Computed values

| Formula | Space group | Case | Method | Volume [Å³/atom] | experiment |
|---|---|---|---|---|---|
| Ti6PtSb | Pm-3 | no spin | r2SCAN | 16.6 | - |
| palladium(II) sulfite (PdSO3) | P21/m | - | r2SCAN+rVV10 | 13.9 | - |
| Zn2MnTa2O8 | C2/c | - | r2SCAN | 11.5 | volume = 11.48 Å³/atom (diffraction) |
| Cd1 Cl2 N1 O3 Rb1 | P63/mmc | - | r2SCAN+rVV10 | 21.5 | - |
| double perovskite La2MgMnO6 | - | - | r2SCAN+U | 11.7 | - |
| Nb1 Ni1 | R-3m | - | r2SCAN | 14.0 | - |
| Hf1 Se1 | Fm-3m | non-spin-polarized | r2SCAN | 19.7 | - |
| Au1 Cu1 Sc2 | P4/mmm | - | r2SCAN+rVV10 | 18.1 | - |
| Fe3PdN | Pm-3m | - | r2SCAN | 11.4 | - |
| MgCdTe2 | P-4m2 | - | r2SCAN | 34.5 | - |
| Br2 Se1 Sn2 | R-3m | - | optB86b-vdW | 31.1 | - |
| Mo1 P12 Tc2 | C2/c | - | r2SCAN | 15.5 | - |